## Mg2Hg2ZnTe5 in I-4m2, tetragonal, ε_biax = +2% in the (001) plane
r²SCAN results
average electron effective mass: 0.10 m₀

## Sn5OTe4 in R-3m, rhombohedral
r²SCAN results
calculated electronic band gap: 0.00 eV

## TiFe4In in F-43m, +2.4% biaxial strain in the (111) plane
MACE-MPA-0 (machine-learned potential) results
strain energy per atom: 12.93 meV per atom
average in-plane normal stress (+ tensile, − compressive): 6.169 GPa

## Sr2TaNbN2O4 in P4cc, tetragonal, at a pressure of 5 GPa
DD-RSH-CAM results
calculated electronic band gap: 3.21 eV

## Ba2IrO6 in Fm-3m, cubic
HSE results
E_form: -1.40 eV per atom

## Fe2Cu3Ge in P63/mmc, hexagonal
r²SCAN results
calculated electronic band gap: 0.00 eV

## HfCr2In in P4/mmm, tetragonal
PET-OMat-S (machine-learned potential) results
remark: not the ground state; without LO-TO splitting
highest-frequency Γ mode without LO–TO splitting: 248 cm⁻¹

## NbSiC2 in R3m, rhombohedral
PET-OMat-S (machine-learned potential) results
remark: without LO-TO splitting
highest-frequency Γ mode without LO–TO splitting: 703 cm⁻¹

## SnSe2 in R-3m, +3% uniaxial strain along [11-20]
rMS-RPBEl results
calculated electronic band gap: 0.52 eV
lab value: unstrained SnSe2 (1T layered hexagonal (trigonal), P-3m1): band gap = 1.0 eV (optical absorption)

## TiNi5Cu2 in I4/mmm
r²SCAN results
a-axis length: 3.597 Å
length of lattice vector c: 13.79 Å
calculated density: 8.719 g/cc
mean nearest-neighbour distance: 2.483 Å
shortest center-to-vertex distance in the Ti coordination polyhedron: 2.502 Å
longest center-to-vertex distance in the Ti coordination polyhedron: 2.543 Å

## Rb2ReCl6 in Fm-3m, cubic
GGA-PBEsol results
E_form: -1.34 eV per atom

## C4Cl3CoO4Ge in R3, at 0.5 GPa
HSE06+D3(BJ) results
calculated smallest valence-to-conduction band gap at the same k-point: 4.664 eV

## MnFe2Pt2Ni5 in P4/mmm, tetragonal, [100] axis strained uniaxially by -0.5%
PBEsol+DMFT results
largest long-lived d-shell local moment in the paramagnetic state: 3.294 μ_B
largest instantaneous d-electron local moment: 3.505 μ_B

## TiNiSi4 in F222, on the lattice of TiNiGe4
DFT-LDA results
electronic DOS in a window of about ±0.2 eV centered on the Fermi energy: 0.561 states/eV per atom

## HfAgZn2 in Fm-3m, on the lattice of LaAgZn2
PBEsol+SOC results
electronic DOS in a window of about ±0.2 eV centered on the Fermi energy: 0.528 states/eV per atom
average electron speed at the Fermi level: 5.136 10⁵ m/s
arithmetic mean of the Voigt and Reuss shear moduli: 12.66 GPa
isotropic Young's modulus in the Voigt–Reuss–Hill (VRH) scheme: 33.68 GPa
c11: 41.48 GPa
c12: 28.81 GPa

## W3ZrS7Te in P3m1, trigonal, ε_biax = +0.8% in the (0001) plane
r2SCAN+D3(BJ) results
a-axis length: 3.328 Å
length of lattice vector c: 25.06 Å
calculated density: 6.870 g/cc
mean nearest-neighbour distance: 2.480 Å
shortest center-to-vertex distance in the S coordination polyhedron: 2.420 Å
longest center-to-vertex distance in the S coordination polyhedron: 2.520 Å

## ZnS in P42/mnm, tetragonal
PET-OMAD-S+D3(BJ) (machine-learned potential) results
E_form: -0.81 eV per atom
lab value: ZnS (zinc blende, F-43m): formation enthalpy = -203 kJ/mol (298 K)

## FeB-type MnB, [010] axis strained uniaxially by +1.5%
PBEsol+SOC results
magnetic moment: 0.88 Bohr magnetons per atom
lab value: unstrained MnB (Pnma): saturation moment per atom = 0.96 μB

## GeS2 in P42/nmc, tetragonal, at a pressure of 4 GPa
DFT-LDA results
average electron effective mass: 0.20 m₀

## hexagonal diamond Si in P63/mmc, +0.75% shear strain between [0001] and [1-100]
GGA-PBEsol results
calculated smallest valence-to-conduction band gap at the same k-point: 0.958 eV
lab value: unstrained Si (phase not stated): smallest direct gap = 3.4 eV (4.2 K, at the Γ point)

## HfTiSiGe in P21/m, monoclinic, ε_biax = +2.4% in the (001) plane
GGA-PBEsol results
electronic DOS in a window of about ±0.2 eV centered on the Fermi energy: 0.376 states/eV per atom
strain energy per atom: 13.91 meV per atom
average in-plane normal stress (+ tensile, − compressive): 5.628 GPa

## AuVS2 in R-3m, rhombohedral, at a pressure of 15 GPa
PBEsol+DMFT results
largest long-lived d-shell local moment in the paramagnetic state: 0.241 μ_B
largest instantaneous d-electron local moment: 1.825 μ_B
quasiparticle mass enhancement: 1.258

## Cs2AgCuBr6 in I4/mmm, tetragonal
r²SCAN results
volume: 32.0 Å3/atom

## Mn13CoIr2 in P4/mmm, tetragonal
HSE03 results
remark: doubtful: it relaxed to a cell whose proportions differ from the given one's by over 8%
magnetic moment: 3.64 Bohr magnetons per atom

## N-Nb2O5 in C2/m
optPBE-vdW results
calculated smallest valence-to-conduction band gap at the same k-point: 2.307 eV
lab value: Nb2O5 (orthorhombic T-phase, Pbam): band gap = 3.42 eV (powder, UV-vis spectroscopy)

## Ti4N3O in Cmmm
HSE12s results
electronic DOS in a window of about ±0.2 eV centered on the Fermi energy: 0.290 states/eV per atom

## CaTiH4 in R-3m, rhombohedral
GGA-PBEsol results
wavenumber of the lowest-lying optical phonon at the Brillouin zone centre (negative if imaginary): 167.0 cm⁻¹

## BaO6Br2 in C2/c, monoclinic
GGA-PBEsol results
K_0: 21 GPa

## Mg4LaGe3 in P4/mmm, tetragonal
PET-OMat-S (machine-learned potential) results
K_0: 54 GPa

## SrPdCu4 in P-6m2, hexagonal
optB88-vdW results
remark: doubtful: it includes the strain energy of another functional's geometry
E_form: -0.25 eV per atom

## NaAc2FeO6 in Fm-3m
GGA-PBEsol results
remark: not the ground state
arithmetic mean of the Voigt and Reuss shear moduli: 72.97 GPa
isotropic Young's modulus in the Voigt–Reuss–Hill (VRH) scheme: 188.2 GPa
c11: 287.1 GPa
c12: 80.11 GPa
c44: 57.57 GPa
largest local spin magnetic moment μ_spin: 2.256 μ_B

## TaRuCoGa in F-43m, cubic, ε_biax = +2% in the (111) plane
GGA-PBEsol results
electronic DOS in a window of about ±0.2 eV centered on the Fermi energy: 0.523 states/eV per atom
average electron speed at the Fermi level: 2.712 10⁵ m/s
spin polarization around the Fermi energy: 58.70 %
largest local spin magnetic moment μ_spin: 0.812 μ_B
magnetocrystalline anisotropy energy (MAE, easy axis positive): 0.017 meV per atom
K_u: 0.195 MJ/m³